| Compound | Symmetry | Case | Theory | Remark | Result | expt. |
|---|---|---|---|---|---|---|
| Al4AsP3O16 | I-4, #82 | - | PBE+D3 | - | formation enthalpy -2.38 eV per atom | - |
| Al6As5P | P31m | - | r2SCAN+D3(BJ)-ATM | - | volume 22.2 Å3/atom | - |
| PdCoIr2Si8 | Cmmm, #65 | Pt-for-Ir substitution, 1 in 4 | PW91 | - | near-Fermi-level density of states (DOS, window half-width ≈ 0.4 eV) 0.230 states/eV per atom | - |
| 3C-gallium monophosphide | - | (110) surface plane, 3.8 Å film | PBE+SOC | - | ionization potential (IP) 5.59 eV | ionisation energy = 6.01 eV ((110) face) |
| rutile germanium(IV) oxide | P4_2/mnm, #136 | (101) surface plane, 7.3 Å film | DFT-PBEsol | - | ionization potential (IP) 7.35 eV | - |
| BAs (boron monoarsenide) | - | neutral B monovacancy in a sheet, 32-atom cell, B-rich | PET-OMat-S (machine-learned potential) | - | defect formation enthalpy ΔHf 1.30 eV | - |
| GaSe (gallium monoselenide) | P-6m2, #187 | - | HSE06@PBE | - | computed minimum direct energy gap 1.522 eV | smallest direct gap = 2.13 eV (ε, single crystal, 4.2 K, magneto-optical absorption) |
| Ga3N2As | Imm2 | (100) surface, 3.4 Å film | DFT-PBEsol | - | mean nearest-neighbor separation 1.942 Å; film thickness measured between the outermost atomic centers 3.521 Å; closest atom–atom distance 1.849 Å | - |
| Sc2GaN3 | P-3m1 | (10-10) surface, 10.8 Å film | DFT-PBEsol | - | surface energy per unit area 2.85 J m⁻² | - |
| Fe2O3 | R-3c | - | DFT-PBE | - | near-Fermi-level density of states (DOS, window half-width ≈ 0.4 eV) 0.741 states/eV per atom; near-EF spin polarization -78.69 %; max. atomic spin moment ms 0.941 Bohr magnetons | Fe2O3 (α, corundum, R-3c): ordered moment = 5 μB (for Fe) |
| Mo3Se5Te | Cm, #8 | isolated sheet, 1 layer | r2SCAN+D3(BJ) | - | mean nearest-neighbor separation 2.547 Å; thickness d from the bottommost to the topmost atom 3.565 Å; unit cell dimension a 3.343 Å; b lattice parameter 17.34 Å | - |
| HfZr2TiO8 | Amm2, #38 | - | DFT-PBEsol | - | volume 10.7 Å3/atom | - |
| P-copper tungsten sulfide | - | isolated sheet, 2 layers | r2SCAN+D3(BJ) | - | EA 4.16 eV | - |
| InGaAlP3 | P3m1, #156 | - | DFT-PBE | - | K0 72 GPa | - |
| gamma-copper monobromide | - | - | AM05 | - | polycrystalline longitudinal sound velocity 3.475 km/s; vt (polycrystal) 1.455 km/s; θD from elastic constants 173.1 K | longitudinal speed of sound = 3.33 km/s (single crystal, low temperature, resonant Brillouin scattering), Debye temperature = 207 K (300 K) |
| Zr3Ta2C5 | R-3m, #166 | - | DFT-PBEsol | - | near-Fermi-level density of states (DOS, window half-width ≈ 0.4 eV) 0.263 states/eV per atom | - |
| Ta6CN2 | P312, #149 | - | DFT-PBEsol | - | volume 13.2 Å3/atom | - |
| ZnSnP2 | Fdd2 | - | DFT-PBEsol | - | hole effective mass (harmonic mean over directions) 0.145 mₑ | - |
| Si2GeC | P-4m2, #115 | - | rev-vdW-DF2 | - | volume 15.4 Å3/atom | - |
| In3GaAs4 | Cm, #8 | (010) surface plane, 10.6 Å film | PET-OMAD-S (machine-learned potential) | - | surface energy per unit area 0.53 J m⁻² | - |
| Ti3CN2 | I4/mmm | (001) surface, 19.1 Å film | DFT-PBEsol | - | surface energy per unit area 1.33 J m⁻² | - |
| MnP-type chromium(III) phosphide | Pnma, #62 | (001) surface plane, 5.9 Å film | DFT-PBEsol | doubtful | work function Φ 4.88 eV | - |
| zirconium sulfocarbide MAX phase | - | - | DFT-PBEsol | - | volume 15.0 Å3/atom | volume = 15.12 Å³/atom (diffraction) |
| InGa3Sb4 | P-43m | - | DFT-PBE | doubtful | vt (polycrystal) 1.807 km/s; θD from elastic constants 190.5 K | - |